DFT results

Rb4ZnSi2O7 in P-1 was studied in DFT (r2SCAN), where its calculated minimum direct band gap equals 3.29 eV.
spinel cobalt(II) chromite was studied in GW (G0W0@r²SCAN), where its calculated minimum direct band gap equals 2.74 eV, its calculated band gap with SOC equals 2.68 eV, its magnitude of the valence-band-edge exchange splitting equals 1.26 eV, its separation of the spin-resolved conduction band edges Ec↑ and Ec↓ equals 0.33 eV, its renormalisation factor Z at the valence-band maximum equals 0.66 and its quasiparticle renormalization factor Z at the CBM equals 0.70. When it is measured, the band gap is 2.5 eV (single crystal, 10 K, optical conductivity onset from reflectivity).
Ca3As2F in No. 15 was studied in hybrid DFT (HSE06), where its calculated minimum direct band gap equals 1.62 eV and its calculated band gap with SOC equals 1.43 eV.
HgZnTe2 in No. 33 was studied in r²SCAN+rVV10, where its calculated minimum direct band gap equals 0.64 eV and its calculated band gap with SOC equals 0.38 eV.
Li2BaV2O7 in No. 155 was studied in hybrid DFT (HSE06), where its calculated minimum direct band gap equals 5.13 eV and its calculated band gap with SOC equals 5.10 eV.
FeP3 in No. 2 was studied in hybrid DFT (HSE06), where its calculated minimum direct band gap equals 1.99 eV and its calculated band gap with SOC equals 1.85 eV.
Within hybrid DFT (HSE06), anhydrous chrome alum in No. 147 is found to have a calculated minimum direct band gap of 5.06 eV.
Na2PmErTe4 in No. 10 was studied in hybrid DFT (HSE06) (remark: 4f levels left out), where its calculated minimum direct band gap equals 1.73 eV, its calculated band gap with SOC equals 1.43 eV and its calculated direct gap Eg,dir with spin-orbit coupling included equals 1.43 eV.
Zn2AsPO7 in Cm was studied in DFT (r2SCAN), where its calculated minimum direct band gap equals 3.83 eV.
NaUBr5 in No. 15 was studied in hybrid DFT (HSE06), where its calculated minimum direct band gap equals 3.20 eV.
CeY3(BO3)4 in No. 155 was studied in hybrid DFT (HSE06), where its calculated minimum direct band gap equals 4.78 eV.
Within DFT (r2SCAN), KCo2Se3 in No. 11 is found to have a calculated minimum direct band gap of 0.66 eV.
RbTlRhF6 in No. 149 was studied in DFT (r2SCAN), where its calculated minimum direct band gap equals 0.40 eV and its calculated band gap with SOC equals 0.24 eV.
Ca2MnWO6 in No. 146 was studied in hybrid DFT (HSE06), where its calculated minimum direct band gap equals 3.34 eV and its calculated band gap with SOC equals 3.17 eV.
Within hybrid DFT (HSE06), monazite-type plutonium(III) orthophosphate is found to have a calculated minimum direct band gap of 3.51 eV.
Ba2CdUS6 in C2/m was studied in hybrid DFT (HSE06), where its calculated minimum direct band gap equals 2.03 eV, its calculated band gap with SOC equals 1.79 eV and its calculated direct gap Eg,dir with spin-orbit coupling included equals 1.79 eV.